Simulation summary

When ZnTe (F-43m) (+1.5% biaxial strain in the (001) plane) is calculated with hybrid DFT (HSE06), the theoretical min. direct gap is 1.828 eV. Experimentally, unstrained ZnTe (F-43m) has a band gap of 2.26 eV.
When orthorhombic Mg1 Pb1 S2 (Pmmn, No. 59) (+2% [100] uniaxial strain) is calculated with PBE+D3(BJ), the theoretical min. direct gap is 1.587 eV.
We ran HSE06@PBE on a sheet of W2Se3S and found that its theoretical min. direct gap is 2.217 eV.
When Ba2SrTi3O9 (Amm2) (-0.8% biaxial strain in the (001) plane) is calculated with DFT-PBEsol, the theoretical min. direct gap is 2.202 eV.